Computed values

SG4 predicts that Ga2In5N7 [No. 160] has a lowest optical phonon frequency at Γ (imaginary shown as negative) of 39.67 1/cm. DFT (r2SCAN) gives Zr4N3 [No. 160] (+0.8% biaxial strain in the (0001) plane) a calculated bandgap of 0.00 eV. DFT (PBEsol) predicts that CsOsBr6 [R-3m] has a maximum atom-resolved spin moment of 1.741 Bohr magnetons. vdW-DF-C09 gives HfTaSe4 [C2/m] a calculated bandgap of 0.00 eV. rVV10 gives C2H6N10O2 [P-1] (+1% biaxial strain in the (001) plane) (remark: doubtful) a directionally averaged hole effective mass (harmonic mean) of 3.978 m₀. PET-MAD-S 1.6 (machine-learned potential) predicts that ZrHfMg2N4 [No. 10] has a modulus of rigidity (Hill average) of 136.2 GPa, a Young's modulus E in the Hill approximation of 327.8 GPa, a Poisson's ratio (Hill) of 0.203, a polycrystalline P-wave velocity of 7.300 km s⁻¹, a polycrystalline shear wave velocity of 4.454 km s⁻¹ and a θD from elastic constants of 652.3 K. hybrid DFT (HSE06) gives RuTiSrBaO6 [No. 216] (+3% uniaxial strain along [111]) a magnetic moment of 0.20 μB/atom. DFT (r2SCAN) predicts that MoW2ZrSi4 [No. 12] has a DOS near EF (about ±0.2 eV) of 0.500 states/eV per atom. optB88-vdW gives hcp Cd [No. 194] (at 3 GPa) a calculated bandgap of 0.00 eV. In experiments on Cd (P63/mmc) at ambient pressure, the band gap is 0 eV (a metal, no gap). hybrid DFT (HSE06) predicts that Mn2N [No. 58] (+2% biaxial strain in the (001) plane, other dimensions held) has a maximum atom-resolved spin moment of 3.444 Bohr magnetons. When unstrained Mn2N (orthorhombic, Pbcn) is measured, the ordered moment is 1.6 μB (for Mn, 120 K). v2-sregTM gives CdSn4Te5 [I4/mmm] a calculated bandgap of 0.00 eV. HISS predicts that Sn4VTe10 [No. 164] (-3% uniaxial strain along [11-20]) has a calculated bandgap of 0.00 eV. DFT (LDA) predicts that CO2 [P42/mnm] (at 4 GPa) has a B0 of 40 GPa. Experimentally, CO2 (Pa-3) at ambient pressure has a bulk modulus of 8 GPa (from measured speeds of sound). PET-OMat-S (machine-learned potential) gives Zn2BaSi [No. 194] a volume of 24.2 Å^3/atom. PET-OMat-S (machine-learned potential) gives SnPbSeTe [No. 99] a formation energy per atom of -0.41 eV/atom. DFT (PBEsol) predicts that MgUBa2S6 [No. 225] has a lowest optical phonon frequency at Γ (imaginary shown as negative) of -93.30 1/cm.